DFT results

WC predicts that AsCuGeTe [R3m] has a density of states within about 0.4 eV of the Fermi level of 0.306 states/eV per atom. r2SCAN+D3(BJ) gives a 2D slab of S2Ta a density of states within about 0.2 eV of the Fermi level of 0.759 states/eV per atom. LDA+U predicts that CuInSSe [P-4] (2 + 2 superlattice) has an electron effective mass of 0.05 electron masses. HSE06 predicts that GaNbTa [I4mm] has a density of states within about 0.4 eV of the Fermi level of 0.635 states/eV per atom. r2SCAN gives Cr4Ga [I4/m] (remark: doubtful: two programs disagree under PBEsol) an extinction coefficient at 589 nm of 4.084. PET-OMat-S (machine-learned potential) gives InMg4Ti [Amm2] a formation energy of 0.05 eV per atom. BEEF-vdW gives CuMoTi2 [P4/mmm] a density of states within about 0.4 eV of the Fermi level of 1.004 states/eV per atom. r2SCAN gives AuCaCoGeSi [P-4m2] (2 + 2 superlattice) (remark: doubtful) a formation energy of -0.43 eV per atom. PBEsol predicts that CCoMgRu2 [P4/mmm] has a density of states within about 0.4 eV of the Fermi level of 1.030 states/eV per atom. HSE06 gives LaNOSr [R3m] a volume of 18.0 Å³ per atom. PBEsol gives antifluorite Mg2Si a volume of 21.1 Å³ per atom. Measurements on it find a volume of 21.22 Å³/atom (diffraction). LDA gives MoW [P4/nmm] (4 + 4 superlattice) a density of states within about 0.4 eV of the Fermi level of 0.602 states/eV per atom.